- CrB-type CaSi (Cmcm, No. 63): DFT (r2SCAN) volume 23.7 Å³/atom; vs experimental value: volume = 24.22 Å³/atom (diffraction)
- Sr₂₉Pb₂La₂Cr₃₁O₁₂₈ (I-4, No. 82): DFT-PBEsol volume 13.7 Å³/atom
- LaMnSb₂ (P4/nmm, No. 129): DFT (r2SCAN) volume 26.8 Å³/atom
- Cu₂CdGeO₄ (P2/c, No. 13): DFT (r2SCAN) volume 12.3 Å³/atom
- ThCo₂CAs (Cmcm, No. 63): DFT (r2SCAN) volume 14.6 Å³/atom
- SnGe₂O₅ (Pbam, No. 55): DFT (r2SCAN) volume 11.6 Å³/atom
- PbBe₄TiO₇ (F-43m, No. 216): DFT (r2SCAN) volume 8.8 Å³/atom
- Ti₃C₂O (P-3m1, No. 164): DFT (r2SCAN) volume 10.1 Å³/atom
- La₅NSe₄ (I4/m, No. 87): DFT (r2SCAN) volume 26.5 Å³/atom
- Ta₉W₁₂SnBi (P4mm, No. 99): DFT (r2SCAN) volume 17.7 Å³/atom
- Na14Li (P42/mnm): DFT (r2SCAN) volume 36.9 Å³/atom
- Sn12V5S22 (P-1): r2SCAN+rVV10 volume 21.5 Å³/atom
- K₂MgNiSi₂O₇ (P312, No. 149): r2SCAN+U volume 11.2 Å³/atom
- PbMnF₈ (C2/m, No. 12): r2SCAN+rVV10 volume 12.8 Å³/atom
- PtSc₂Te₂ (P-3m1, No. 164): DFT (r2SCAN) volume 28.4 Å³/atom
- Sr2YSc2O6 (I4/mmm): DFT (r2SCAN) volume 14.4 Å³/atom